Simulation summary

GGA-PBEsol run on ScAg2Mg in Fm-3m, (110) plane strained biaxially by -3.6% finished: density of states within about 0.2 eV of the Fermi energy = 0.646 states/eV per atom, Fermi velocity averaged over the Fermi surface = 5.123 10⁵ m/s, E_strain = 27.35 meV/atom, mean in-plane stress σ∥ (positive = tensile) = -7.080 GPa
GFN1-xTB (tight binding) run on Ti4VCN4 in Immm, (001) plane strained biaxially by -1.6% finished: E_strain = 6.130 meV/atom, mean in-plane stress σ∥ (positive = tensile) = -7.287 GPa
rev-vdW-DF2 run on GaB5N6 in P-62m finished: volume = 9.6 Å³/atom
CHGNet 0.3.0 (machine-learned potential) run on HgGaSn2O6 in R3, (0001) plane strained biaxially by +1% finished: E_strain = 1.668 meV/atom, mean in-plane stress σ∥ (positive = tensile) = 2.127 GPa
GGA-PBEsol run on orthorhombic perovskite SrRuO3 finished: maximum distance from Ru to its first-shell neighbors = 1.985 angstrom
r²SCAN run on LaY5O9 in Cm, (001) plane strained biaxially by -0.8% finished: calculated Eg = 4.36 eV
MACE-MPA-0 (machine-learned potential) run on Fe in I4/mmm, -1.2% uniaxial strain parallel to [001] finished: volume = 10.3 Å³/atom [measured: unstrained Fe (Im-3m): volume 11.70 Å³/atom (8 K, diffraction)]
PBE+U run on SrGdSi4N7 in P63mc finished: largest on-site spin moment = 6.840 μ_B
r²SCAN run on scheelite-type AgTcO4 finished: directionally averaged hole effective mass (harmonic mean) = 2.134 mₑ
PW91 run on Ta2TiVC4 in C2/m, +2.4% uniaxial strain parallel to [010] finished: density of states within about 0.2 eV of the Fermi energy = 0.423 states/eV per atom
GGA-PBE run on Ni2CuSn in Amm2, at 1.5 GPa finished: calculated Eg = 0.00 eV
HSE06@PBE run on In5AlAs6 in P-4m2, at 6 GPa finished: calculated Eg = 1.07 eV